Simulation summary

crystal  space group  theory  volume [Å³/atom]  lab value
SnGe<sub>2</sub>  No. 12  r²SCAN  27  -
Nb<sub>3</sub>Pd<sub>4</sub>C<sub>3</sub>  No. 139  r²SCAN  13  -
Ti2ReAl  Cmcm  r²SCAN  15  -
C16 Zr<sub>2</sub>Ni  No. 140  r²SCAN  18  volume = 18.47 Å³/atom (diffraction)
Co<sub>7</sub>NiSi<sub>16</sub>  No. 225  r²SCAN  13  -
Li<sub>4</sub>O  No. 191  r²SCAN  13  -
ScTa<sub>3</sub>N<sub>6</sub>  No. 73  r²SCAN  12  -
Co2Sc2Se5  Cmc21  r2SCAN+rVV10  23  -
rock-salt beryllium monoxide  -  r²SCAN  6  BeO (P63mc): volume = 6.90 Å³/atom (diffraction)
Eu3Hf3Sb4  P-31m  r²SCAN  29  -
FeSc<sub>2</sub>TaS<sub>6</sub>  No. 22  r2SCAN+rVV10  20  -
silver rhodium hafnium oxide Ag3RhHfO5  Cmcm  r²SCAN  13  -
Ag<sub>4</sub>(SeO<sub>3</sub>)Se  No. 198  HSE06  18  -
Ac<sub>2</sub>PtBiSb  No. 187  r2SCAN+D4  32  -
K<sub>8</sub>MgSc<sub>6</sub>GeS<sub>16</sub>  No. 10  HSE06  23  -
RhOF  P21/c  r²SCAN  11  -